Simulation summary

DFT-PBEsol run on BiNiF₆ (space group R3̄, No. 148) finished: DOS near EF (about ±0.4 eV) = 0.340 states/eV per atom, highest spin magnetic moment among all atomic sites = 0.885 μ_B
DFT-r2SCAN run on La₂Zr₂BiSb (space group Fmm2, No. 42) finished: cell volume per atom = 28.9 Å³/atom
r²SCAN+D3(BJ) run on Bi₄Se₃SCl₄ (space group Pm, No. 6) finished: ρ = 6.245 g/cm³, average nearest-neighbor distance ⟨dNN⟩ = 2.790 Å, length of lattice vector a = 7.212 Å, cell parameter along the b axis = 4.006 Å, lattice parameter c = 11.47 Å, β angle of the conventional unit cell = 90.20 deg
r²SCAN+rVV10 run on W₃Mo₂Ni (space group Amm2, No. 38) finished: DOS near EF (about ±0.2 eV) = 0.737 states/eV per atom
DFT-PBEsol run on In₄GaAl₃N₈ (space group Cm, No. 8), neutral vacant Al site (site 2 of 3), 32-atom simulation cell, with respect to the elemental phases (remark: doubtful: the cell, or its vacuum, may be too small for this result) finished: defect formation enthalpy ΔHf = 8.62 eV
DFT-HSE06 run on Ti₅Cu₃Al₂ (space group P3m1, No. 156), neutral vacant Ti site (site 2 of 5), 40-atom supercell finished: DOS near EF (about ±0.4 eV) = 0.511 states/eV per atom
DFT-PBEsol run on AgInSe2 (space group R-3m) finished: DOS near EF (about ±0.4 eV) = 0.350 states/eV per atom
MACE-MPA-0 (machine-learned potential) run on Na2Li2V4Se5S3 (space group Cm) finished: heat of formation = -0.90 eV atom⁻¹
HSE06+D3(BJ) run on WSSe (space group Pnma), sheet, 2 layers finished: theoretical minimum direct band gap = 2.130 eV, directional harmonic mean hole mass ⟨1/mh*⟩⁻¹ = 0.969 m₀ [expt.: WSSe (alloy, P63/mmc): optical gap 1.77 eV (1 layer, micro-photoluminescence peak)]
DFT-r2SCAN run on Pb₃Mg₂Sn₃S₈ (space group Cm, No. 8) (remark: doubtful: it includes the strain energy of another functional's geometry) finished: heat of formation = -0.76 eV atom⁻¹
DFT-r2SCAN run on (010)-oriented Zr₂TiRuN₄ surface (space group P2₁/m, No. 11), 4.8 Å thick finished: E_vac − EF = 3.19 eV
DFT-r2SCAN run on Ti₂Pd₃Ag (space group P4mm, No. 99), Pt at the Ag position, 1 out of 4 finished: energy of substitution = -1.56 eV